First-principles data

TiAu<sub>4</sub> (Pnma)
functional: PET-MAD-S 1.6 (machine-learned potential)
bulk modulus: 131 GPa

YCo2In (P63/mmc)
functional: LDA
density of states within about 0.2 eV of the Fermi level: 1.318 states/eV per atom
spin polarisation near the Fermi level: -50.34 %
largest spin moment on one atom: 0.839 μB

CuHg<sub>2</sub>GaS<sub>4</sub> (Aem2)
functional: SevenNet-l3i5 (machine-learned potential)
shear modulus (Hill average): 19.27 GPa
Young's modulus (Hill average): 52.20 GPa
highest zone-centre vibration of the computed cell: 328.8 cm⁻¹
energy relative to the I-4 order: 11.51 meV/atom
Poisson's ratio (Hill average): 0.354
longitudinal speed of sound in a polycrystal: 3.757 km/s

tantalum phosphide (TaP) (P6<sub>3</sub>/mmc)
functional: r²SCAN
bulk modulus: 158 GPa
experiment: TaP (I41md): bulk modulus = 225 GPa (synchrotron XRD in a diamond anvil cell)

Ca<sub>2</sub>Sr<sub>2</sub>SiGe (P-4m2)
functional: r²SCAN
energy of formation: -0.6 eV/atom

copper(I) nitride (Cu<sub>3</sub>N) (Pm-3m)
functional: PBEsol
bulk modulus: 133 GPa
experiment: bulk modulus = 114 GPa (powder, synchrotron X-ray diffraction in a diamond anvil cell)

Cs<sub>2</sub>NbCl<sub>4</sub>I<sub>2</sub> (I4/mmm)
functional: LDA
calculated band gap: 0.0 eV

SiGe (P-6m2), +0.75% biaxial strain in the (10-10) plane
functional: HSE06
calculated band gap: 1.0 eV
experiment: Si0.5Ge0.5 (alloy, amorphous): optical gap = 1.43 eV (film, hydrogenated a-Si,Ge:H, about 50 at.% Ge, magnetron sputtered, Tauc plot)

Ti<sub>4</sub>GaSiC<sub>2</sub> (P-6m2)
functional: PET-OMat-S (machine-learned potential)
elastic constant C44: 113.2 GPa
Poisson's ratio (Hill average): 0.206
longitudinal speed of sound in a polycrystal: 7.654 km/s
transverse speed of sound in a polycrystal: 4.659 km/s
elastic Debye temperature: 645.2 K

WFeRu<sub>6</sub> (P4/mmm), +3.38% shear strain between [001] and [110]
functional: PET-OMat-S (machine-learned potential)
remark: not the ground state
energy relative to the unstrained cell: 9.419 meV/atom
shear stress: 6.521 GPa

VMoCu<sub>14</sub> (Imm2), on the lattice of VMoNi14
functional: r²SCAN
mean distance to the nearest neighbour: 2.454 Å
mean distance from the Cu site to its 12 nearest neighbours: 2.482 Å

Pb<sub>3</sub>Ge<sub>2</sub>O<sub>7</sub> (R-3c)
functional: PBEsol
lowest optical phonon at the zone centre (negative if imaginary): 18.30 cm⁻¹